DFT results

## intermetallic Mn2CoGa (F-43m, no. 216), +1.6% equibiaxial strain in (111)
WC results
average DOS within approximately ±0.2 eV of the Fermi level: 1.230 states/eV per atom
mean Fermi speed: 1.924 10⁵ m/s
spin polarisation near the Fermi level: -38.85 %
largest on-site spin moment: 3.013 Bohr magnetons

## zirconium tin platinum sulfide (Zr2Sn2PtS10) (P-3m1, no. 164), 1 GPa
HSE06+D3(BJ) results
lowest ω_opt(Γ) (< 0 if imaginary): 21.81 cm-1

## tantalum selenide (Ta3Se) (Pm-3n, no. 223)
r²SCAN+SOC results
mean atomic volume: 17 Å^3/atom

## TiTe (I41md), on the lattice of HfTe
r²SCAN+SOC results
calculated band-gap energy: 0.0 eV

## 2H-MoTe2 (P63/mmc), -1% uniaxial strain along [0001]
rVV10 results
lowest ω_opt(Γ) (< 0 if imaginary): 24.48 cm-1
directionally averaged lattice thermal conductivity κL at 300 K: 14.51 W/m-K
300 K lattice thermal conductivity (LTC) transverse to the c axis: 20.16 W/m-K
phonon thermal conductivity along the c-axis at 300 K: 3.207 W/m-K
isotopically pure lattice thermal conductivity κ_pure at 300 K, averaged over x, y and z: 15.44 W/m-K
observed: unstrained MoTe2 (P63/mmc): thermal conductivity 19 W/(m K) (single crystal, in the basal plane, 300 K, beam-offset TDTR), thermal conductivity 2.5 W/(m K) (single crystal, along c, 300 K, TDTR)

## lead sulfide (R3m, no. 160)
DFT (PBEsol) results
mean atomic volume: 31 Å^3/atom
observed: PbS (Fm-3m): volume 26.15 Å³/atom (diffraction)

## ordered Sb0.5As0.5Bi3 (R3m, no. 160)
hybrid DFT (HSE06) results
formation energy: 0.0 eV atom⁻¹

## ordered Hf0.75Ti0.25C (Pm-3m, no. 221)
hybrid DFT (HSE06) results
lowest ω_opt(Γ) (< 0 if imaginary): 154.8 cm-1